First-principles data

Formula & Space group & System & Theory & Remark & Result & measured \\
\hline
alpha-germanium telluride & R3m, no. 160 & - & DFT (r2SCAN) & - & lowest zone-centre optic mode frequency (negative when imaginary) 106.2 1/cm & - \\
ZrNbVN3 & P-3m1 & - & r2SCAN+rVV10 & - & density of states within about 0.4 eV of the Fermi energy 0.376 states/eV per atom & - \\
ordered Mg$_{0.25}$Cd$_{0.75}$Te$_{0.75}$S$_{0.25}$ & Cm, no. 8 & - & DFT (PBEsol) & doubtful & orientationally averaged electronic relative permittivity ε$_{r}$,∞ 7.430; mean long-wavelength refractive index 2.726 & - \\
Ba$_{3}$P$_{4}$Zn$_{2}$ & C2/m, no. 12 & - & DFT (PBEsol) & without LO-TO splitting & highest-frequency Γ mode without LO–TO splitting 415 1/cm & - \\
F$_{6}$MoV & R$\bar{3}$, no. 148 & - & HISS & without LO-TO splitting & highest-frequency Γ mode without LO–TO splitting 658 1/cm & - \\
CaCsFH$_{2}$ & P4/mmm, no. 123 & - & DD-PBE0 & - & calculated minimum direct band gap 5.644 eV & - \\
CaN$_{2}$Sn & I$\bar{4}$2d, no. 122 & - & DFT (PBEsol) & - & average volume per atom 15.6 A^3/atom & - \\
Nb$_{2}$Pt$_{2}$Sr & I4/mmm, no. 139 & - & DFT (PBEsol) & doubtful: the cell is unstable against strain in DFT & elastic stiffness coefficient c$_{11}$ 155.8 GPa; elastic stiffness coefficient c$_{12}$ 86.61 GPa; elastic stiffness coefficient c$_{13}$ 122.4 GPa; elastic stiffness coefficient c$_{33}$ 178.9 GPa; elastic stiffness coefficient c$_{44}$ -38.54 GPa & - \\
Pb$_{5}$Se$_{6}$Sn & P$\bar{3}$1m, no. 162 & - & HISS & - & calculated VBM–CBM gap 0.00 eV & - \\
B$_{2}$GaO$_{3}$S$_{3}$Sr & P1, no. 1 & - & SevenNet-0 (machine-learned potential) & doubtful: it relaxed to a cell whose proportions differ from the given one's by over 8% & compression modulus 54 GPa & - \\
HfInZr & P4/nmm, no. 129 & - & hybrid DFT (HSE06) & without LO-TO splitting & highest-frequency Γ mode without LO–TO splitting 179 1/cm & - \\
AlCdLa$_{2}$ & Cmmm, no. 65 & - & DFT (PBEsol) & - & average volume per atom 27.5 A^3/atom & - \\
CSi$_{3}$ & P3m1, no. 156 & at 20 GPa & HISS & - & calculated VBM–CBM gap 0.00 eV & - \\
HfS$_{5}$SeSn$_{2}$ & Cm, no. 8 & -4.5% uniaxial strain along [001] & r2SCAN+D3(BJ) & - & average volume per atom 23.2 A^3/atom & - \\
Al$_{2}$CoFe & Fm$\bar{3}$m, no. 225 & - & PET-OMAD-S (machine-learned potential) & - & average volume per atom 11.3 A^3/atom & - \\
HfIrSn & F$\bar{4}$3m, no. 216 & - & DFT (r2SCAN) & - & density of states within about 0.2 eV of the Fermi energy 1.200 states/eV per atom; mean Fermi speed 2.848 10⁵ m/s; G$_{VRH}$ 49.29 GPa; Young's modulus E in the Hill approximation 134.2 GPa; elastic stiffness coefficient c$_{11}$ 237.7 GPa; elastic stiffness coefficient c$_{12}$ 122.0 GPa & - \\
AuSbSr & P$\bar{6}$m2, no. 187 & -1.6% uniaxial strain along [11-20] & DFT (PBEsol) & - & average volume per atom 27.2 A^3/atom & unstrained AuSbSr (P63/mmc): volume 27.40 Å³/atom (diffraction) \\
Pb$_{3}$Se$_{2}$Te$_{2}$Zn & R3m, no. 160 & - & DFT (PBEsol) & - & average volume per atom 28.2 A^3/atom & - \\
RuY & P6$_{3}$/mmc, no. 194 & - & DFT (r2SCAN) & - & electrical resistivity at 300 K 7.7 μΩ-cm & - \\
MgHg4Se5 & I-4 & - & r2SCAN+D4 & doubtful: the gap is so narrow that the bands may be crossed or inverted & calculated minimum direct band gap 0.102 eV & - \\
AgPtSc$_{2}$ & P4/mmm, no. 123 & - & vdW-DF-cx & doubtful: it includes the strain energy of another functional's geometry & heat of formation -0.81 eV atom⁻¹ & - \\
ordered MgTe$_{0.25}$Se$_{0.75}$ & Pm$\bar{3}$m, no. 221 & -1% biaxial strain in the (111) plane & mBEEF & - & calculated minimum direct band gap 1.861 eV & - \\
CN$_{2}$Si & Pmn2$_{1}$, no. 31 & - & PET-OMat-S (machine-learned potential) & - & compression modulus 238 GPa & - \\
Ca2AlNO2 & Cmc21 & - & DFT (PBEsol) & - & lowest zone-centre optic mode frequency (negative when imaginary) 104.1 1/cm; orientationally averaged electronic relative permittivity ε$_{r}$,∞ 3.906; mean long-wavelength refractive index 1.976 & - \\